First-principles data

We ran revPBE on barite-type PbSO$_{4}$ and found that its high-frequency dielectric constant ε$_{∞}$ is 3.35.
When CeO2 (Fm-3m) is measured, the electronic permittivity is 5.31 (single crystal, transmissivity and reflectivity). We ran HSE06 on fluorite CeO$_{2}$ and found that its high-frequency dielectric constant ε$_{∞}$ is 5.69.
When kyawthuite (BiSbO$_{4}$) (C2/c) is calculated with LDA, the high-frequency dielectric constant ε$_{∞}$ is 5.57.
When MgTe$_{2}$O$_{5}$ (Pbcn) is calculated with HSE06, the high-frequency dielectric constant ε$_{∞}$ is 3.88.
When double perovskite Ca$_{2}$AlNbO$_{6}$ is calculated with PBE0, the high-frequency dielectric constant ε$_{∞}$ is 3.97.
Experimentally, PbF2 (Fm-3m) has an electronic permittivity of 2.9 (fluorite, approximate value). We ran HSE06 on cubic PbF$_{2}$ (structure relaxed at the r²SCAN level) (remark: on the structure from r²SCAN) and found that its high-frequency dielectric constant ε$_{∞}$ is 3.04.
When tarapacaite (K$_{2}$CrO$_{4}$) is calculated with r2SCAN0, the high-frequency dielectric constant ε$_{∞}$ is 2.57.
When chloropyromorphite (Pb$_{5}$(PO$_{4}$)$_{3}$Cl) is calculated with HSE06, the high-frequency dielectric constant ε$_{∞}$ is 3.85.
When ZnTe (F-43m) is measured, the electronic permittivity is 7.3 (zincblende). When sphalerite ZnTe is calculated with r2SCAN, the high-frequency dielectric constant ε$_{∞}$ is 7.85.
In experiments on Bi4Ge3O12 (I-43d), the electronic permittivity is 4.335 (cubic eulytite, single crystal, 300 K, IR reflectivity). We ran HSEsol on Bi4Ge3O12 (I-43d) and found that its high-frequency dielectric constant ε$_{∞}$ is 3.97.
When Bi$_{4}$O$_{3}$(BO$_{3}$)$_{2}$ (P2$_{1}$/c) is calculated with r2SCAN+D3, the high-frequency dielectric constant ε$_{∞}$ is 5.05.
As measured, KZnF3 (Pm-3m) has an electronic permittivity of 2.17 (single crystal, infrared reflectivity at room temperature). We ran HSEsol on perovskite KZnF$_{3}$ and found that its high-frequency dielectric constant ε$_{∞}$ is 2.22.